First-principles data

With DFT-r2SCAN, we obtain for BaAg₂GeS₄ (I-42m) a volume per atom of 24 Å³ per atom. Experimentally, it has a volume of 23.36 Å³/atom (diffraction). With Quantum ESPRESSO (PBE), we obtain for a 20 µm, 4×10¹⁵ cm⁻³ doped 2H-BP drift layer a reverse bias at breakdown of 512 V, an E_max at breakdown of 0.906 MV/cm and a field at which the electron ionization coefficient α equals 10⁴ cm⁻¹ of 1.13 MV/cm. With DFT-r2SCAN, we obtain for the (010) face of LiPdZn (Cmmm) an E_surf of 0.9 J/m^2. Calculations on BiICl₂ (P-1) with DD-RSH-CAM with spin-orbit coupling yield a calculated DD-RSH-CAM minimum direct gap minus fundamental gap of 0.08 eV. With VASP (PBEsol), we obtain for GaP, doped with 10^19.88 cm⁻³ Be, grown at 1000 °C with anion share 0.6 and 10^−1 bar of hydrogen, annealed at 550 °C a common logarithm of the number of holes per cubic centimeter of 19.88, a compensating charge density (log10 of the value in cm⁻³) of 15.86 and a chemical-potential supersaturation of -0.227 eV. Calculations on Nb₄VSi₃ (P-31m) with DFT-r2SCAN yield a density of 6.81 g/cc, a decomposition energy ΔEd (compound minus competing phases) of 59 meV per atom, an E_coh per atom of 6.21 eV per atom and a N(EF) of 0.63 per eV per atom. Calculations on (Mg, Ag)-codoped CuAlO₂ (10^20.7 and 10^17.4 cm⁻³, respectively) grown at 1100 °C and a hydrogen partial pressure of 10^−0.5 bar with anion share 1 and copper share 1 with our DFT code (r2SCAN) (remark: hydrogen from H2 or its compound with the anion, whichever gives it the lower chemical potential; a lower limit) yield a log10 of the solid solubility limit in atoms/cm³ of 21.50. Calculations on BaAcAl₆ (Pmma) with DFT-r2SCAN yield a density of 4.34 g/cc, a decomposition energy ΔEd (compound minus competing phases) of 15 meV per atom, an E_coh per atom of 3.73 eV per atom and a N(EF) of 0.37 per eV per atom.